Task: estimate the GGA-PBEsol result for orthorhombic Bi2Se3 (space group Pnma) (-1.5% uniaxial strain along [010]) (remark: doubtful).
Answer: orientationally averaged effective hole mass (harmonic average) 1.169 m₀
Experiment gives unstrained Bi2Se3 (R-3m) a hole mass of 0.12 m_e.

Task: estimate the rVV10 result for C10H10O4S2 (space group P-1) (at 6 GPa).
Answer: orientationally averaged effective hole mass (harmonic average) 1.085 m₀

Q: What does mBJ give for SnGe2SiO8 (space group Cmmm) (+1.6% uniaxial strain along [010])?
A: The orientationally averaged effective hole mass (harmonic average) is 1.832 m₀.

Task: estimate the MN15-L result for C4HfSi3 (space group Amm2, orthorhombic).
Answer: orientationally averaged effective hole mass (harmonic average) 1.437 m₀

Q: What does mTASK give for 2H-tungsten diselenide (space group P63/mmc, hexagonal)?
A: The orientationally averaged effective hole mass (harmonic average) is 0.803 m₀ and the median optical transition energy is 4.770 eV.
As measured, WSe2 (monolayer, P63/mmc) has a hole mass of 0.45 m_e (monolayer, temperature dependence of Shubnikov-de Haas oscillation amplitude).

Task: estimate the LAK result for Na2O4SbTl (space group I-42m, tetragonal).
Answer: orientationally averaged effective hole mass (harmonic average) 2.162 m₀

Task: estimate the rVV10 result for C6H14N4O6 (space group P21/c, monoclinic) (+1.5% biaxial strain in the (100) plane) (remark: doubtful).
Answer: orientationally averaged effective hole mass (harmonic average) 5.542 m₀

Task: estimate the non-SCC DFTB+LJ (tight binding) result for C20H10N2 (space group P-1, triclinic) (at 4.5 GPa) (remark: doubtful).
Answer: orientationally averaged effective hole mass (harmonic average) 4.854 m₀

Task: estimate the r²SCAN result for ZnSe (space group R3m) (+0.5% biaxial strain in the (0001) plane).
Answer: orientationally averaged effective hole mass (harmonic average) 0.297 m₀, elastic strain energy 0.408 meV atom⁻¹ and mean in-plane stress σ_∥ (positive = tensile) 0.658 GPa
In the lab, unstrained ZnSe (zincblende, F-43m) shows a hole mass of 0.6 m_e (300 K).

Q: What does LDA give for RbKCu2C4 (space group P-4m2) (remark: doubtful)?
A: The orientationally averaged effective hole mass (harmonic average) is 1.184 m₀.

Q: What does rev-vdW-DF2 give for Hf3PtS8 (space group P-3m1, trigonal)?
A: The orientationally averaged effective hole mass (harmonic average) is 0.942 m₀.

Task: estimate the GGA-PBEsol result for HgCoC4N4Se4 (space group I-4) (+0.8% biaxial strain in the (001) plane) (remark: doubtful: it relaxed to a cell whose proportions differ from the given one's by over 8%).
Answer: orientationally averaged effective hole mass (harmonic average) 2.089 m₀, largest local spin magnetic moment μ_spin 2.253 Bohr magnetons, elastic strain energy 0.150 meV atom⁻¹ and mean in-plane stress σ_∥ (positive = tensile) 0.133 GPa

Q: What does r²SCAN give for Pb5S5Se2Zn2 (space group Cm, monoclinic)?
A: The orientationally averaged effective hole mass (harmonic average) is 0.635 m₀.

Q: What does r2SCAN+rVV10 give for H2NTl (space group P21/m, monoclinic) (+0.5% biaxial strain in the (001) plane)?
A: The orientationally averaged effective hole mass (harmonic average) is 0.781 m₀, the elastic strain energy is -0.041 meV atom⁻¹ and the mean in-plane stress σ_∥ (positive = tensile) is 0.207 GPa.

Task: estimate the TASK result for H6PbPt (space group R-3m, rhombohedral).
Answer: orientationally averaged effective hole mass (harmonic average) 1.085 m₀

Q: What does LDA give for ordered Ga0.625Al0.375Te0.375Se0.625 (space group P3m1, trigonal) (at 0.5 GPa)?
A: The orientationally averaged effective hole mass (harmonic average) is 0.212 m₀.

Q: What does r2SCAN+D3(BJ) give for Ge2H4O2SSe (space group Pc, monoclinic) (at 4 GPa)?
A: The orientationally averaged effective hole mass (harmonic average) is 1.047 m₀.

Task: estimate the GGA-PBEsol result for N2O8SnSr (space group C2/m, monoclinic) (remark: doubtful).
Answer: orientationally averaged effective hole mass (harmonic average) 2.292 m₀

Q: What does v2-sregTM give for TiZrO4 (space group C2/m) (-3% uniaxial strain along [001]) (remark: doubtful)?
A: The orientationally averaged effective hole mass (harmonic average) is 3.252 m₀.

Q: What does GGA-PBEsol give for ordered PbS0.25Te0.75 (space group R-3m, rhombohedral)?
A: The orientationally averaged effective hole mass (harmonic average) is 0.129 m₀.

Q: What does rev-vdW-DF2 give for O7P4Se (space group P-1, triclinic) (at 4 GPa) (remark: doubtful)?
A: The orientationally averaged effective hole mass (harmonic average) is 2.401 m₀.

Task: estimate the SCC-DFTB+LJ (tight binding) result for C14H8S2 (space group P21/c, monoclinic) (at 8 GPa).
Answer: orientationally averaged effective hole mass (harmonic average) 2.456 m₀

Task: estimate the r2SCAN+D3(BJ) result for CS14 (space group R-3m, rhombohedral).
Answer: orientationally averaged effective hole mass (harmonic average) 2.556 m₀

Q: What does rev-vdW-DF2 give for ordered AlTe0.5Se0.5 (space group P63mc, hexagonal)?
A: The orientationally averaged effective hole mass (harmonic average) is 0.335 m₀, the VRH shear modulus G is 15.96 GPa, the E_VRH is 39.96 GPa, the c11 is 77.72 GPa and the c12 is 20.62 GPa.